Formula & Symmetry & System & Functional & ΔEf [eV/atom] & expt. \\
\hline
monoclinic Cr(SO4)F & C2/c, #15 & - & HSE & -1.95 & - \\
Rb3MgTiBr9 & P-31m & - & r²SCAN & -1.75 & - \\
orthorhombic Sc2WC3 & Immm, #71 & - & r²SCAN & -0.55 & - \\
orthorhombic MnNi2Ge3 & Pnma, #62 & - & r²SCAN & -0.20 & - \\
Ga2SeS2 & Imm2 & - & r2SCANh & -0.80 & - \\
monoclinic NaBi3S5 & C2/c, #15 & - & r2SCAN+rVV10 & -0.62 & - \\
tetragonal GeS2 & I-42d, #122 & - & r²SCAN & -0.40 & GeS2 (P21/c): formation enthalpy -125 kJ/mol, or -0.431 eV per atom (at 298 K, by fluorine bomb calorimetry) \\
TiNb4BeZn2 & I4/mcm & - & GGA-PBEsol & -0.07 & - \\
Ca2Ti3O8 & C2/m & - & r2SCAN+rVV10 & -3.46 & - \\
orthorhombic Cs2WO2Cl4 & Imm2, #44 & - & r²SCAN & -2.00 & - \\
cubic Y2O3 & Ia-3 & no spin & vdW-DF-cx & -3.72 & Y2O3 (Ia-3): formation enthalpy -1905.3 kJ/mol (298 K) \\
KBiO2 & C2/c & - & r²SCAN & -1.50 & - \\
orthorhombic Mg5In & Cmcm, #63 & - & optB86b-vdW & -0.03 & - \\
Th3N4 & I-43d & - & r²SCAN & -1.73 & Th3N4 (R-3m): formation enthalpy -1298 kJ/mol (298 K) \\
rhombohedral Mg2TeI2 & R3m, #160 & - & HSE06+D3 & -1.13 & - \\
rhombohedral Fe2Al2SiTe2 & R-3m, #166 & - & r²SCAN & -0.29 & - \\